monoclinic ordered W0.8Mo0.2C (Cm, no. 8) by PET-MAD-S 1.6 (machine-learned potential) => cell volume per atom 10.5 Å³ per atom
rhombohedral InGaO3 (R3c, no. 161) by WC => directionally averaged hole effective mass (harmonic mean) 1.504 m0
trigonal CrTiN2 (P3m1, no. 156) by PET-OMat-S (machine-learned potential) => formation energy -0.95 eV/atom
hexagonal yttrium monoaluminate (P63/mmc, no. 194) by r²SCAN => computed band-gap energy 4.37 eV
tetragonal CoBaS2 (P4/nmm, no. 129) by revPBE => magnetization M 0.05 μB per atom
tetragonal LiNaAsPN4 (I-4, no. 82), under uniaxial strain of +0.75% in the [001] direction by DFT-LDA => computed band-gap energy 3.89 eV
Cd7Se2Te5 (R3m) by PET-OMat-S (machine-learned potential) (remark: without LO-TO splitting) => highest optical phonon frequency at Γ 176 cm-1
rutile HfO2 (P42/mnm) by GW (G0W0 from LDA) => computed minimum direct energy gap 5.803 eV; vs experiment: HfO2 (monoclinic, P21/c): smallest direct gap 5.61 eV (powder, 300 K, diffuse reflectance)
rhombohedral MgGeN2 (magnesium germanium nitride) (R3m, no. 160), (0001) biaxial strain, ε = +1.5% by GGA-PBEsol => lowest ω_opt(Γ) (< 0 if imaginary) 155.3 cm-1
tetragonal Co9Nb2Zr (I4/mmm, no. 139) by GGA-PBE => a-axis lattice constant 3.681 Å, c-axis length 22.38 Å
rhombohedral barium titanium oxide (R3m, no. 160), -3.6% [1-100] uniaxial strain, lateral dimensions fixed by GGA-PBE => average nearest-neighbour interatomic distance 2.054 Å, minimum first-shell distance around O 1.872 Å, maximum first-shell bond length around oxygen 1.896 Å
monoclinic ZnCo2O3 (C2/m, no. 12), ferromagnetic order by GGA-PBEsol => magnetization M 1.00 μB per atom
tetragonal Cd2Hf3Ca3C2 (P-4m2, no. 115), (001) biaxial strain, ε = -3% by CHGNet 0.3.0 (machine-learned potential) => cell volume per atom 20.5 Å³ per atom
MgCd2Zn2Te5 (C2/m) by MACE-MPA-0 (machine-learned potential) (remark: without LO-TO splitting) => highest optical phonon frequency at Γ 176 cm-1
orthorhombic NbW2VS8 (Pmm2, no. 25), (010) biaxial strain, ε = -0.75% by PBE+D3(BJ) => maximum first-shell bond length around vanadium 2.374 Å, strain perpendicular to the (010) plane 0.183 %
rhombohedral FeTi3Si4 (R3, no. 146) by PET-OMat-S (machine-learned potential) => cell volume per atom 14.2 Å³ per atom
Pt2Ni2SiGe3 (Pm) by RPBE => N(E) within ~0.2 eV of EF 0.320 states/eV per atom
cubic Bi2Zn3 (Pn-3m, no. 224), at 1.5 GPa by PBE+D3(BJ) (remark: doubtful) => N(E) within ~0.2 eV of EF 0.276 states/eV per atom
cubic LiK2SbI6 (Fm-3m, no. 225) by GGA-PBEsol => cell volume per atom 40.1 Å³ per atom
Na7LiB4O10 (P1) by PBE+D3(BJ) => CBM effective mass 0.54 m0
orthorhombic ordered Sr0.5Ca0.5TaO3 (Imm2, no. 44) by PET-OMAD-S (machine-learned potential) => cell volume per atom 12.6 Å³ per atom
SnGaSbS4, two-dimensional (2D) nanosheet by GGA-PBEsol => CBM effective mass 0.50 m0
tetragonal TeMoO6 (P4mm, no. 99) by HSE06@PBE => computed band-gap energy 1.94 eV
rhombohedral InSbNAs (R3m, no. 160) by WC (remark: doubtful: the gap is so narrow that the bands may be inverted) => directionally averaged hole effective mass (harmonic mean) 0.224 m0